{"formula": "W3HfMg6Li2O18", "sg": "P3", "xc": "r²SCAN+U", "E_f [eV per atom]": -2.77}
{"formula": "Zn5Rh4V (010)", "sg": "Cmmm", "xc": "the study of adsorption in HSE06 (starting from r²SCAN's structures)", "HSE06 ΔE_ads(H) [eV]": 0.07, "adsorption energy E_ads of CO calculated with the HSE06 hybrid functional [eV]": -0.30, "difference in adsorption energy (H minus CO) at the HSE06 level [eV]": 0.37}
{"formula": "Ti2O3", "sg": "Immm", "case": "start: HSE06", "xc": "spin-polarised G0W0 from HSE06 (with PBEsol+U's spin-orbit coupling added)", "SOC-corrected G₀W₀ bandgap (HSE06 starting point) [eV]": 2.02, "CBM spin splitting (G0W0+SOC, HSE06 starting point) [eV]": 0.00, "energy of the lowest unoccupied d state above the CBM (G0W0 on HSE06, with SOC) [eV]": 0.00}
{"formula": "Cu2RuLa2 (010)", "sg": "Cmcm", "xc": "RPBE", "RPBE E_ads(N2, molecular) [eV]": -0.59}
{"formula": "Al12In4Mg13 (211)", "sg": "I-43m", "xc": "DFT-r2SCAN", "specific surface energy [J m⁻²]": 0.75}
{"formula": "wurtzite GaAs", "sg": "P63mc", "case": "(10-13) surface", "experiment": "GaAs (zinc-blende, F-43m): surface energy 0.86 J/m² ((110) face)", "xc": "DFT-r2SCAN", "specific surface energy [J m⁻²]": 0.79}
{"formula": "Hf5Co2Ni10", "sg": "Imm2", "xc": "DFT-r2SCAN", "density ρ [g cm⁻³]": 11.29, "E_hull (compound itself excluded from the hull) [meV per atom]": 139, "atomization energy per atom [eV per atom]": 5.50, "DOS at the Fermi level [per eV per atom]": 0.69}
{"formula": "NaScTe2", "sg": "R-3m", "xc": "r²SCAN+rVV10", "E_f [eV per atom]": -1.41}
{"formula": "rocksalt ZrN", "xc": "DFT-r2SCAN", "weighted surface energy γ̄ (Wulff shape) [J m⁻²]": 1.62, "dominant facet family's share of the equilibrium crystal shape (ECS) area [%]": 93, "Wulff shape flatness": 1, "crystal elongation from the Wulff construction": 1, "sphericity of the Wulff shape": 0.82, "formation energy of a 5 nm nanoparticle [eV per atom]": -1.759}
{"formula": "half-Heusler MgNiSb", "sg": "F-43m", "case": "(100) surface, no spin", "xc": "DFT-r2SCAN", "workfunction [eV]": 4.05}
{"formula": "Pt3Ir5Mo (0001)", "sg": "R-3m", "xc": "RPBE", "RPBE adsorption energy of H [eV]": -0.34, "RPBE adsorption energy of O [eV]": 1.56, "RPBE adsorption energy difference E_ads(H) − E_ads(O) [eV]": -1.90}
{"formula": "GaSi3Sb", "sg": "Cc", "xc": "r²SCAN+rVV10", "calculated band gap [eV]": 0.53}
{"formula": "HfSc2O5 (110)", "sg": "Cmcm", "case": "against: GaAs", "xc": "HSE06, as a correction to r²SCAN", "IP (HSE06) [eV]": 7.31, "HSE06 electron affinity [eV]": 0.73}
{"formula": "Mo7WY8O24", "sg": "P1", "case": "gap: HSE06, wavelength: 589, thickness: 500", "xc": "r²SCAN+U with independent particles and HSE06's gap, where absorption reaches 1 per μm", "remark": "0.32 eV above the gap", "photon energy at which the absorption coefficient reaches 1 μm⁻¹ [eV]": 2.53}
{"formula": "rocksalt MgS (001)", "case": "atoms: as cut", "xc": "DFT-r2SCAN", "semilocal ionisation potential IP = E_vac − EV [eV]": 4.90, "electron affinity χ from a semilocal functional [eV]": 1.44}
{"formula": "Cd4Hg3Se4S3", "sg": "I-4m2", "xc": "a fit to the RPA's screening (on r²SCAN's bands)", "screening wave vector [Å⁻¹]": 1.17}
{"formula": "Hf2PaAcN4", "sg": "R-3m", "xc": "DFT-r2SCAN", "E_f [eV per atom]": -1.69}
{"formula": "tetragonal NbO5P", "experiment": "volume 11.97 Å³/atom (298 K, diffraction)", "xc": "rev-vdW-DF2", "V/N [A^3/atom]": 12.1}
{"formula": "Si3P4", "sg": "Pmn21", "case": "(010) surface", "xc": "DFT-r2SCAN", "specific surface energy [J m⁻²]": 0.72}
{"formula": "CrGa2La3O9", "sg": "C2", "xc": "r²SCAN+U", "magnetic moment per atom [μB per atom]": 0.00}
{"formula": "Zr6AcLa7N14 (3-1-24)", "sg": "R-3", "xc": "DFT-r2SCAN", "specific surface energy [J m⁻²]": 0.85}
{"formula": "ZnAl6GeP8", "sg": "Pmn21", "xc": "DFT-r2SCAN", "density ρ [g cm⁻³]": 2.79, "atomization energy per atom [eV per atom]": 3.99}
{"formula": "Sc15AcTe16", "sg": "P-3m1", "xc": "DFT-r2SCAN", "density ρ [g cm⁻³]": 5.74, "E_hull (compound itself excluded from the hull) [meV per atom]": 36, "atomization energy per atom [eV per atom]": 4.45, "DOS at the Fermi level [per eV per atom]": 0.67}
{"formula": "Cu2BaSi (11-24)", "sg": "P63/mmc", "xc": "DFT-r2SCAN", "workfunction [eV]": 2.87}